Computed values

crystal & space group & case & method & result & experimental value \\
\hline
PbGaAlS$_{4}$ & P4/nbm & - & GGA-PBEsol & lowest ω$_{opt}$(Γ) (< 0 if imaginary) 27.75 cm-1 & - \\
Nb$_{3}$Au & Pm$\bar{3}$n & (110) biaxial strain, ε = +0.5% & HSE06 hybrid DFT & lowest ω$_{opt}$(Γ) (< 0 if imaginary) 68.33 cm-1 & - \\
AlInSbBi & Pmm2 & - & vdW-DF2 & lowest ω$_{opt}$(Γ) (< 0 if imaginary) 32.89 cm-1 & - \\
W2AgRh & Pmm2 & - & PET-OMat-S (machine-learned potential) & lowest ω$_{opt}$(Γ) (< 0 if imaginary) 57.52 cm-1 & - \\
hexagonal Pd$_{2}$Ge & - & - & PET-OMat-S (machine-learned potential) & lowest ω$_{opt}$(Γ) (< 0 if imaginary) 62.48 cm-1 & - \\
CuSc2O & R3m & +1.5% biaxial strain in the (0001) plane & SevenNet-0 (machine-learned potential) & lowest ω$_{opt}$(Γ) (< 0 if imaginary) 130.9 cm-1 & - \\
Zr$_{2}$AsP & R3m & - & GGA-PBEsol & lowest ω$_{opt}$(Γ) (< 0 if imaginary) 172.4 cm-1 & - \\
KHCl$_{2}$ & R$\bar{3}$m & - & GGA-PBEsol & lowest ω$_{opt}$(Γ) (< 0 if imaginary) 84.45 cm-1; orientationally averaged electronic relative permittivity ε$_{r}$,∞ 2.152; directionally averaged long-wavelength refractive index 1.467; optical birefringence (extraordinary minus ordinary) 0.190 & - \\
FeCd2Ag & P4/mmm & +1% biaxial strain in the (001) plane & GGA-PBEsol & lowest ω$_{opt}$(Γ) (< 0 if imaginary) 83.58 cm-1 & - \\
B$_{2}$ClBr$_{5}$ & Pm & - & rVV10 & lowest ω$_{opt}$(Γ) (< 0 if imaginary) 32.48 cm-1 & - \\
CaMgSe$_{2}$ & P4/mmm & - & r2SCAN meta-GGA & lowest ω$_{opt}$(Γ) (< 0 if imaginary) 81.28 cm-1 & - \\
CdSnN$_{2}$ (cadmium tin nitride) & I$\bar{4}$2d & cell parameters taken from CdGeN$_{2}$ & GGA-PBEsol & lowest ω$_{opt}$(Γ) (< 0 if imaginary) 71.26 cm-1 & - \\
Al$_{2}$PSb & Pmc2$_{1}$ & - & r2SCAN meta-GGA & lowest ω$_{opt}$(Γ) (< 0 if imaginary) 58.67 cm-1; κ$_{l}$,avg (300 K) 32.11 W/(m K); Tr(κ$_{L}$)/3 at 300 K with zero isotopic mass variance 32.64 W/(m K) & - \\
Sr$_{3}$Ca$_{2}$Bi$_{2}$O$_{2}$ & P$\bar{4}$m2 & - & HSE12s & lowest ω$_{opt}$(Γ) (< 0 if imaginary) -41.25 cm-1 & - \\
alpha-cristobalite GeO2 & P41212 & - & GGA-PBEsol & lowest ω$_{opt}$(Γ) (< 0 if imaginary) 69.56 cm-1; orientationally averaged electronic relative permittivity ε$_{r}$,∞ 2.986; directionally averaged long-wavelength refractive index 1.728; optical birefringence (extraordinary minus ordinary) -0.007 & GeO2 (P42/mnm): electronic permittivity 4.1 (in the basal plane); GeO2 (hexagonal, P3121): size of the birefringence 0.04; GeO2 (quartz, P3121): refractive index 1.735 \\
Ti3Al3Si2C4 & P-3m1 & - & GGA-PBEsol & lowest ω$_{opt}$(Γ) (< 0 if imaginary) 39.02 cm-1 & - \\